DFT results

DFT (PBE) run on wurtzite CdSe(10-10), 15.2 Å film finished: electron affinity (EA) = 4.68 eV; vs experimental value: CdSe (hexagonal, P63mc): electron affinity = 4.95 eV
PET-MAD-S 1.6 (machine-learned potential) run on SnGe(10-10) (P-3m1), 3.7 Å film, hydrogen-capped finished: surface energy referenced to the bulk and molecular H₂ = 0.365 J m-2
SevenNet-l3i5 (machine-learned potential) run on In₄AlGaAs₆ (Cm) finished: VRH shear modulus G = 24.74 GPa, Hill-averaged Young's modulus = 64.43 GPa, frequency of the highest optical mode at Γ in the computed cell = 321.9 cm^-1, In₂GaAs₃–In₂AlAs₃ mixing energy (Imm2 endmembers as reference) = -0.575 meV/atom
DFT-LDA run on NaBiF₄(11-20) (R-3m), 6.0 Å film finished: surface energy per unit area = 0.43 J m-2
DFT (r2SCAN) run on GaAl2N3 (P3m1) finished: theoretical largest eigenvalue gap in the neighborhood of the Fermi level = 3.512 eV, theoretical occupied-unoccupied gap = 3.512 eV; vs experimental value: GaAl2N3 (alloy, P63mc): band gap = 4.87 eV (film, optical transmittance and reflectance)
DFT (PBE) run on S-MgCuAl₂(001), 14.2 Å film finished: D(E) averaged from about 0.2 eV below to about 0.2 eV above E_F = 0.349 states/eV per atom
HSE06@PBE run on WMoTe₄ (Cm), nanosheet, 2 layers (remark: doubtful) finished: electron affinity (EA) = 3.42 eV
DFT-LDA run on MnP-type PtSi(010), 7.2 Å film finished: theoretical electronic band gap = 0.00 eV; vs experimental value: bulk PtSi (B31, Pnma): band gap = 0 eV (a metal, no gap)
AM05 run on ZnSiPAs(010) (Cc), 3.9 Å film (remark: doubtful: it includes the strain energy of another functional's geometry) finished: surface energy per unit area = 0.67 J m-2
DFT (PBE) run on CoIr₃C (P4/mmm) (remark: doubtful: the cell and its end members may not have kept one structure) finished: Co₄C–Ir₄C mixing energy (Pm-3m endmembers as reference) = -60.57 meV/atom
PET-MAD-S 1.6 (machine-learned potential) run on Mg₂Cu₃Si (P6₃/mmc) finished: formation energy = -0.25 eV/atom
DFT (PBE) run on TaMo(100) (Cmmm), 11.3 Å film finished: electron work function = 3.89 eV
DFT (PBEsol) run on InSb-I(110), 7.0 Å film (remark: doubtful: it includes the strain energy of another functional's geometry) finished: surface energy per unit area = 0.50 J m-2
WC run on chalcopyrite ZnSiP₂ (I-42d), neutral V_Zn, 32-atom cell (remark: doubtful: the moment doesn't fit the electron count, so bands are partly filled on this k-mesh) finished: total spin moment per cell = 0.591 Bohr magnetons, maximum local spin moment = 0.116 Bohr magnetons
AM05 run on PdCrSb₂, slab cut parallel to the (10-10) plane, about 7 Å thick finished: D(E) averaged from about 0.2 eV below to about 0.2 eV above E_F = 0.571 states/eV per atom, spin polarisation of the electronic states near the Fermi level = 37.27 %, maximum local spin moment = 3.376 Bohr magnetons
PBE0@PBE run on Bi₂Sb₂S₃Te₃ (Cm), nanosheet, 1 layer (remark: doubtful) finished: E_vac − E_VBM = 6.59 eV
DFT (PBE) run on high-temperature clinoenstatite (MgSiO₃) (C2/c), (001) surface, 9.9 Å film finished: theoretical direct gap E_g,dir = 3.108 eV; vs experimental value: bulk MgSiO3 (enstatite, Pbca): band gap = 8.8 eV (300 K, normal-incidence specular reflectance)
DFT (PBEsol) run on Li2AgP (P63/mmc), (0001) surface, 11.4 Å film finished: D(E) averaged from about 0.2 eV below to about 0.2 eV above E_F = 0.086 states/eV per atom
DFT-LDA run on AlBN₂(010) (Cm), 5.4 Å film finished: theoretical direct gap E_g,dir = 2.325 eV
DFT (r2SCAN) run on WMoGe₂Si₂ (Cm), neutral W_Mo, 36-atom cell finished: D(E) averaged from about 0.4 eV below to about 0.4 eV above E_F = 0.154 states/eV per atom
r²SCAN+D3(BJ)-ATM run on Zr₂S₃O (Pmc2₁) finished: formation energy = -2.20 eV/atom
DFT-LDA run on GaAl5N6 (P31m), (10-10) surface, 9.4 Å film finished: E_vac − E_VBM = 6.14 eV
DFT-LDA run on tetragonal perovskite NaTaO₃, neutral V_Na, 30-atom cell finished: average outward displacement of the defect's nearest neighbors = 0.080 Å, displacement d_max of the most displaced host atom = 0.126 Å
hybrid DFT (HSE06) run on Na3In2CoO6 (C2/m), (010) surface, 4.7 Å film finished: electron affinity (EA) = 2.86 eV